Q: What does DFT (LDA) give for HfZrNi2Si4 (Pm) (-1.5% biaxial strain in the (001) plane)?
A: The average volume per atom is 13.5 A^3/atom.

Task: estimate the PET-MAD-S 1.6 (machine-learned potential) result for Sc2AlGaSb4 (P4/mmm).
Answer: average volume per atom 25.1 A^3/atom

Q: What does MACE-MPA-0 (machine-learned potential) give for Au3Cu5Sb8 (P-3m1)?
A: The average volume per atom is 21.7 A^3/atom.

Q: What does Stillinger-Weber (force field) give for Cd5S2Se2Te (I-4m2)?
A: The average volume per atom is 27.6 A^3/atom.

Q: What does DFT (PBE) give for Ta5N6 (P63/mcm)?
A: The average volume per atom is 11.2 A^3/atom.
When it is measured, the volume is 10.92 Å³/atom (diffraction).

Q: What does DFT (PBEsol) give for Sc2GeSi (Amm2) (+1% biaxial strain in the (001) plane)?
A: The average volume per atom is 18.4 A^3/atom.

Task: estimate the DFT (r2SCAN) result for ordered Ge0.5Si0.5O2 (P321).
Answer: average volume per atom 16.7 A^3/atom

Q: What does DFT (r2SCAN) give for V2AlC MAX phase (P63/mmc) (+1% biaxial strain in the (0001) plane)?
A: The average volume per atom is 12.0 A^3/atom.

Q: What does PET-OMat-S (machine-learned potential) give for ordered W0.5Mo0.5Ru3 (P-6m2) (+2% biaxial strain parallel to (0001))?
A: The average volume per atom is 14.7 A^3/atom.

Q: What does PET-OMAD-S (machine-learned potential) give for HfTiRu2O8 (P2/m) (+2.4% [100] uniaxial strain)?
A: The average volume per atom is 11.0 A^3/atom.

Q: What does DFT (PBE) give for Y3MnB7 (Cmcm)?
A: The average volume per atom is 11.4 A^3/atom.

Q: What does DFT (PBE) give for chalcopyrite AgGaSe2?
A: The average volume per atom is 25.8 A^3/atom.
Experimentally, it has a volume of 24.26 Å³/atom (diffraction).